Calculated properties

r²SCAN+rVV10 predicts that HfSe2 (space group #12) has a calculated band gap of 0.55 eV. In experiments on HfSe2 (1T octahedral layered, P-3m1), the band gap is 1.13 eV.
DFT (LDA) predicts that PSb2Y3 (space group #71) has a calculated band gap of 0.00 eV.
RPBE gives a (010)-oriented ordered NiGe0.5Si0.5 surface (space group #26) (film thickness 5.7 Å) a calculated band gap of 0.00 eV.
WC gives a (100)-oriented Li3PS2Se2 surface (space group #113) (film thickness 15.4 Å) a calculated band gap of 1.80 eV.
LDA (VWN) predicts that beta-GaS has a calculated band gap of 1.32 eV. Experiment gives it a band gap of 2.55 eV (derivative of transmittance and reflectance spectra).
HSE06@PBE gives a 2D slab of ordered GaSe0.5S0.5 (space group #156) (1 monolayer) a calculated band gap of 3.11 eV.
PBE+D3(BJ) predicts that WMoTe4 (space group Cm) has a calculated band gap of 0.72 eV.
hybrid DFT (HSE06) predicts that a (100)-oriented BaTe3 surface (space group #113) (film thickness 4.0 Å) has a calculated band gap of 1.33 eV.
PBEsol+D3 gives BiCl2CuS (space group #63) a calculated band gap of 0.65 eV. In the lab, it shows an optical gap of 1.25 eV (at an unstated temperature, by diffuse reflectance, on a polycrystalline sample).
r²SCAN+D3(BJ)-ATM predicts that MoS8SnW2 (space group #25) has a calculated band gap of 0.00 eV.
DFT-PBE gives a (11-20)-oriented ordered Hg0.5Cd0.5S0.5Te0.5 surface (space group #160) (film thickness 8.9 Å) a calculated band gap of 1.09 eV.
AM05 gives a (010)-oriented CoGeNiSi surface (space group #26) (film thickness 5.9 Å) a calculated band gap of 0.00 eV.
DFT (r2SCAN) gives a (111)-oriented Nb surface (film thickness 4.7 Å) a calculated band gap of 0.00 eV. In experiments on bulk Nb (Im-3m), the band gap is 0 eV (a metal, no gap).
DFT (r2SCAN) predicts that CsI (space group Fm-3m) has a calculated band gap of 4.58 eV. Experimentally, CsI (Pm-3m) has a band gap of 6.2 eV.
PBE0@PBE gives the (11-20) surface of GaAlAsSb (space group R3m) (8.3 Å film) a calculated band gap of 1.99 eV.
DFT-PBE predicts that a (010)-oriented O2Si surface (space group #33) (film thickness 7.0 Å) has a calculated band gap of 3.62 eV. Experiment gives bulk O2Si (phase not stated) a band gap of 9.0 eV (300 K).